Ac2Cs2SeS3 (Pm), +1.6% uniaxial strain along [100]; HSE06; computed lowest direct bandgap 3.424 eV
γ-GaSe (R3m), +1.6% uniaxial strain along [11-20], other dimensions held; PBE0; computed lowest direct bandgap 2.333 eV [expt.: unstrained GaSe (R3m): band gap 2.0 eV]
As4O7 (P-1); DD-r2SCANH; computed lowest direct bandgap 4.980 eV
SrO2 (C2/c); DD-RSH-CAM; computed lowest direct bandgap 7.758 eV
beta-silicon nitride (P63/m), at 6 GPa; r²SCAN; computed lowest direct bandgap 5.292 eV [expt.: Si3N4 (c (cubic), Fd-3m) at ambient pressure: band gap 4.8 eV]
Ge3Si7 (R3m); r²SCAN; computed lowest direct bandgap 1.467 eV
Cd2HgSSe2 (P3m1); HSE06; computed lowest direct bandgap 0.821 eV; harmonic mean of the directional hole effective masses 0.203 m_0
BaS3 (Aea2), +1.2% uniaxial strain along [010]; HSE06; computed lowest direct bandgap 2.195 eV [expt.: BaS3 (P-421m): optical gap 2.6 eV (give or take 0.1, at room temperature, from a Tauc plot of transmittance, on a polycrystalline film)]
CuAu-type In0.5Ga0.5P, +1% uniaxial strain along [001]; DD-r2SCANH; computed lowest direct bandgap 1.773 eV [expt.: unstrained In0.5Ga0.5P (alloy, F-43m): band gap 1.9 eV (298 K, direct, disordered, lattice-matched to GaAs, spectroscopic ellipsometry)]
LaNbO4 (F-43m); r2SCAN+D3(BJ)-ATM; computed lowest direct bandgap 5.128 eV [expt.: LaNbO4 (monoclinic fergusonite, C2/c): band gap 4.35 eV (powder, UV-vis diffuse reflectance)]
Ga7P6Sb (R3m); HSE06; computed lowest direct bandgap 0.598 eV; harmonic mean of the directional hole effective masses 0.222 m_0
HfSn2O6 (P-31m); DD-RSH-CAM; computed lowest direct bandgap 6.121 eV
Al2B3N5 (I-4m2), -1% biaxial strain in the (100) plane; mBJ; computed lowest direct bandgap 4.640 eV
HgKRbTe (F-43m); DD-RSH-CAM; computed lowest direct bandgap 2.691 eV
WCd2MgN4 (I-42m); GGA-PBEsol; computed lowest direct bandgap 2.173 eV
FeAsTe (P21/c), -3% uniaxial strain along [010]; HSE06; computed lowest direct bandgap 1.667 eV; strain-induced change in total energy 14.21 meV/atom; tension-positive uniaxial stress -8.884 GPa
PbBi2TiO6 (R3); MS-PBEl; computed lowest direct bandgap 2.600 eV
Ag2SrSnCl6 (R3); PBE0; computed lowest direct bandgap 5.253 eV; polycrystalline shear modulus in the Voigt-Reuss-Hill approximation 6.12 GPa; modulus of elasticity (Hill average) 16.92 GPa; C11 34.70 GPa; C12 22.85 GPa; C13 19.36 GPa
GaInPAs (R3m), -4.5% biaxial strain in the (0001) plane; HSE06; computed lowest direct bandgap 0.796 eV; strain-induced change in total energy 50.57 meV/atom; mean in-plane normal stress in the tension-positive convention -7.880 GPa
TeSO6 (R-3); LDA; computed lowest direct bandgap 1.693 eV
SnSi2 (I-4m2), +2% biaxial strain in the (001) plane; GW (G₀W₀@r2SCAN); computed lowest direct bandgap 0.691 eV
Na2RbLiS2 (P4mm); SOGGA11; computed lowest direct bandgap 1.952 eV
CuYSSe (Cmm2); LDA+U; computed lowest direct bandgap 1.264 eV
AlB4N5 (I-4); rSCAN; computed lowest direct bandgap 5.254 eV
Sn2CdPbSe4 (C2/m); WC; computed lowest direct bandgap 0.489 eV
Pb2GeSSe2 (Imm2); vdW-DF; computed lowest direct bandgap 0.803 eV
1T-tin disulfide, +3% shear strain between [11-20] and [1-100]; PBE0; computed lowest direct bandgap 3.389 eV [expt.: unstrained SnS2 (CdI2 type (C6), P-3m1): smallest direct gap 2.88 eV (direct transition, optical absorption)]
B2NP (R3m); HSE06; computed lowest direct bandgap 2.298 eV
Al2GaInN4 (Amm2), -1.5% biaxial strain in the (001) plane; r2SCANh; computed lowest direct bandgap 2.849 eV
InK3Br4 (I4/mmm), +1.2% biaxial strain in the (001) plane; LDA; computed lowest direct bandgap 2.166 eV
Y3Ag4InSe8 (C2/m), on the lattice of Y3Ag4InS8; M05; computed lowest direct bandgap 2.359 eV
BaSbO3 (R-3); HISS+SOC; computed lowest direct bandgap 3.443 eV [expt.: BaSbO3 (breathing-distorted cubic perovskite, Fm-3m): smallest direct gap 2.54 eV (powder, 300 K, diffuse reflectance spectroscopy)]